DFT results

Tc6Co5Ga (space group Pmma) was studied in r2SCAN, where its energy of the cheapest swap of two unlike atoms equals -0.07 eV.
Within BEEF-vdW, on RPBE's structures, the (101) surface of Cu6ZnGa3 (space group P21/m) (remark: relaxed again to a volume 8% larger than its try's) is found to have an adsorption energy of S by BEEF-vdW of -0.85 eV.
Within the study of a defect (r²SCAN, against HSE06's band edges, with one trapped carrier's self-interaction removed), Si-site Bi in silicon dioxide (space group #72) is found to have a defect's formation energy in mid-gap, under the growth that favours it of 2.52 eV.
Sc5Cu4Ag (space group P4/mmm) was studied in r²SCAN+rVV10, where its density equals 5.62 g/cm³, its energy above competing phases equals 2 meV/atom, its cohesive energy equals 4.34 eV/atom and its states at Fermi level equals 0.63 per eV per atom.
Within r2SCAN, a Mn3Fe9Co(03-2) slab (space group #1) is found to have a surface energy of 2.46 J/m2.
Within HSE06+D3, K4CdAs2 (space group R-3m) is found to have a volume of 36.0 Å³/atom. In experiments on it, the volume is 38.42 Å³/atom (diffraction).
a neodymium bismuthide(100) slab (space group #225) was studied in r2SCAN, where its work function equals 3.91 eV.
N at an interstitial site in zirconium diselenide (space group #164) was studied in the study of a defect (r²SCAN+rVV10, against HSE06's band edges), where its defect's formation energy in mid-gap, under the growth that favours it equals 1.80 eV and its interstitial's formation energy in mid-gap, from its element equals 0.77 eV.
Sb4S3 (space group #166) was studied in r²SCAN+D4, where its shear modulus equals 19 GPa and its Young's modulus equals 47 GPa.
Within r2SCAN, Pd4Cu3Si (space group #139) is found to have a volume of 13.2 Å³/atom.
Within r2SCAN, the (11-22) surface of YCo(CN)6 (space group P63/mmc) (no spin) (remark: may be polar) is found to have a surface energy of 0.74 J/m2.
Within r2SCAN, Ni3Ga4Al3 (space group #229) is found to have a magnetic moment of 0.00 μB/atom.
Within the study of adsorption in HSE06+D4 (starting from r²SCAN's structures), an Ag2C3S3(111) slab (space group #2) is found to have an adsorption energy of CO by HSE06+D4 of -0.55 eV.
Within r2SCAN, CaMn2O4 (space group Pbcm) is found to have a magnetic moment of 0.00 μB/atom.
a Fe2Co3Ge(01-12) slab (space group #164) was studied in r2SCAN, where its surface energy equals 2.19 J/m2.
Within RPBE, the (041) surface of Ta7Mo (space group Cmmm) (remark: on (041), next to Ta) is found to have a barrier to splitting adsorbed H2O in RPBE of 0.27 eV, a transition-state energy for splitting H2O in RPBE of -0.088 eV and an energy of H2O's fragments side by side in RPBE of -2.44 eV.
Within r2SCAN, LaNiTeO6 (space group P312) is found to have a formation energy of -1.93 eV/atom.
Within r2SCAN, the (0001) surface of Fe4CoGa2 (space group R-3m) is found to have a surface energy of 1.65 J/m2.
Within r²SCAN+rVV10, CuGeAsTe (space group #24) is found to have a volume of 24.0 Å³/atom.
CdThMo3O12 (space group P63/m) was studied in HSE06, where its volume equals 16.1 Å³/atom. When it is measured, the volume is 15.54 Å³/atom (diffraction).
Within r2SCAN, CsNaAu2 (space group Pnma) is found to have a formation energy of -0.33 eV/atom.
AgAlSnTe4 (space group I-4) was studied in DD-r²SCANH with spin-orbit coupling, where its excess of the least direct gap over the band gap by DD-r2SCANH equals 0.43 eV.
Y12Ni6Ge (space group Im-3) was studied in r2SCAN, where its shear modulus equals 25 GPa and its Young's modulus equals 66 GPa.
Within r2SCAN, TiRu4Al3 (space group #229) is found to have a bulk modulus of 225 GPa.
PbNi8Co3(PO4)8 (space group P1) was studied in r²SCAN+U (remark: the magnetic order is undecided), where its largest atomic moment equals 2.62 μB, its magnetisation equals 0.10 T and its lead of parallel spins over the best other order equals -5 meV per magnetic atom.
a Rh5Sn(131) slab (space group #65) was studied in r2SCAN (remark: on (131), next to Rh), where its barrier to splitting adsorbed H2O in r2SCAN equals 0.90 eV, its barrier to splitting gaseous H2O in r2SCAN equals 0.41 eV, its energy of H2O's fragments side by side in r2SCAN equals -0.62 eV and its transition-state energy for splitting H2O in r2SCAN equals 0.411 eV.
Sr3Tl2Sn (space group #65) was studied in r2SCAN, where its density equals 6.53 g/cm³, its energy above competing phases equals 39 meV/atom, its cohesive energy equals 2.70 eV/atom and its states at Fermi level equals 0.39 per eV per atom.
Within r2SCAN, La3Mg4Sn4 (space group #71) is found to have a density of 5.38 g/cm³, an energy above competing phases of 37 meV/atom, a cohesive energy of 3.51 eV/atom and a states at Fermi level of 0.40 per eV per atom.
Within r2SCAN, Ba2AlGe2 (space group #71) is found to have a volume of 30.1 Å³/atom.
The (110) surface of Pd5Al2Si (space group Pbam) was studied in LDA, where its surface energy equals 1.75 J/m2.
LuCoB4 (space group #55) was studied in r2SCAN, where its formation energy equals -0.63 eV/atom.
a BaMg11(321) slab (space group #141) was studied in r2SCAN, where its surface energy equals 0.78 J/m2.